DFT results

| crystal | space group | system | functional | remark | calculated electronic band gap [eV] | measured |
|---|---|---|---|---|---|---|
| InGaPAs | Pmm2 | -3.6% uniaxial strain along [001], other dimensions held | vdW-DF-C09 | - | 0.47 | - |
| RhCdTlI6 | No. 149 | - | GGA-PBEsol | - | 0.95 | - |
| AlBN2 | No. 115 | -4.5% axial strain along [100] at fixed cross-section | mBJ | - | 3.68 | - |
| Cu2GeSSe2 | No. 36 | (010) in-plane biaxial strain of +2.4%, no out-of-plane cell relaxation | HSE | - | 0.91 | - |
| ZrRb2Br6 | No. 225 | - | HSE | - | 3.95 | - |
| InSc2N3 | No. 139 | pressure: 20 GPa | GGA-PBEsol | - | 0.23 | - |
| Cr2MnSe4 | No. 2 | (001)-plane biaxial strain: -3% | HSE | - | 0.94 | - |
| Sn3SeS5 | No. 146 | - | HSE06+D3(BJ) | - | 1.97 | - |
| GaAlNP | Pmc21 | - | CAM-B3LYP | - | 3.84 | - |
| cubic RuTe2 | - | - | HSEsol | - | 0.71 | band gap 0.39 eV (single crystal, optical absorption) |
| Al4InAs4Sb | No. 119 | using the GaAl4As4Sb cell parameters | LAK | - | 1.67 | - |
| TiTaC2 | No. 59 | - | HSE | - | 0.00 | - |
| SnZnCdSe4 | No. 82 | - | GGA-PBEsol | - | 0.78 | - |
| Sn3IrCa | No. 107 | - | HSE | - | 0.00 | - |
| NbAlO4 | No. 119 | - | HSE | - | 3.07 | - |
| ZnKAs | No. 194 | - | GAM | - | 0.18 | - |
| SnGe2Sb2Te6 | No. 160 | pressure: 2 GPa | r2SCAN+rVV10 | - | 0.00 | - |
| Ga3NP2 | No. 186 | - | HSE | - | 0.00 | - |
| H4SnP2F2 | No. 12 | - | HSE06+D3(BJ) | - | 2.15 | - |
| α2-GaTi3 | - | - | HSE | - | 0.00 | - |
| SnAgHf | No. 186 | - | WC | - | 0.00 | - |
| L10 IrV | No. 123 | - | HISS+SOC | - | 0.00 | - |
| Sn2PbTe2Se | No. 5 | - | DFT-LDA | doubtful: the gap is so narrow that the bands may be crossed or inverted | 0.07 | - |
| Ga2InP3 | No. 119 | (001)-plane biaxial strain: +3% | HSE | - | 1.72 | - |